First-principles data

beta-GaS in P63/mmc / PET-OMat-S+D3(BJ) (machine-learned potential) (remark: without LO-TO splitting) / ω_max(Γ): 357 cm⁻¹ [experiment: highest zone-centre phonon 360.7 cm⁻¹ (β, 293 K, A1g, Raman-active modes, Raman scattering)]
VZr3Ti2N6 in P-3m1 / PET-OMat-S (machine-learned potential) (remark: without LO-TO splitting) / ω_max(Γ): 547 cm⁻¹
RbO2Cl in Cmcm, no. 63, +5.4% [001]/[100] shear strain / r2SCAN+D4 (remark: without LO-TO splitting) / ω_max(Γ): 831 cm⁻¹
W2IrNiCu2Al2 in P-4m2, no. 115 / PBEsol (remark: without LO-TO splitting) / ω_max(Γ): 334 cm⁻¹
rubidium niobate in R3m, no. 160 / PBEsol (remark: without LO-TO splitting) / ω_max(Γ): 575 cm⁻¹
Zr3Co4Zn in R-3m, no. 166 / PBEsol (remark: without LO-TO splitting) / ω_max(Γ): 230 cm⁻¹
Hf2Mo2CN2 in Imm2, on the lattice of Hf2Nb2CN2 / PET-OMat-S (machine-learned potential) (remark: without LO-TO splitting) / ω_max(Γ): 598 cm⁻¹
LiNbO2 in P63/mmc, -2% biaxial strain in the (10-10) plane / HISS (remark: without LO-TO splitting) / ω_max(Γ): 776 cm⁻¹
ordered MgSe0.4Te0.6 in I-4m2, no. 119 / PBEsol (remark: without LO-TO splitting) / ω_max(Γ): 296 cm⁻¹
CuFe in Cmmm / PBEsol (remark: without LO-TO splitting) / ω_max(Γ): 287 cm⁻¹
Pd6GeSi2 in P-62m, no. 189 / PBEsol (remark: without LO-TO splitting) / ω_max(Γ): 353 cm⁻¹
Cd5HgS6 in P31m, no. 157 / PBEsol (remark: without LO-TO splitting) / ω_max(Γ): 296 cm⁻¹
MnGaGe in P4/nmm, no. 129, +2.25% [110]/[001] shear strain / r2SCAN (remark: without LO-TO splitting) / ω_max(Γ): 257 cm⁻¹
Sr3Al2O6 in I4/mmm, +0.8% biaxial strain in the (001) plane / r2SCAN (remark: without LO-TO splitting) / ω_max(Γ): 748 cm⁻¹
Cs2LiInCl6 in P-3m1, no. 164 / vdW-DF-cx (remark: without LO-TO splitting) / ω_max(Γ): 395 cm⁻¹ [experiment: Cs2LiInCl6 (R-3m): highest zone-centre phonon 321 cm⁻¹ (powder, Raman)]
CrB-type NbB in Cmcm, +1.5% shear strain between [001] and [010] / PET-OMAD-S (machine-learned potential) (remark: without LO-TO splitting) / ω_max(Γ): 593 cm⁻¹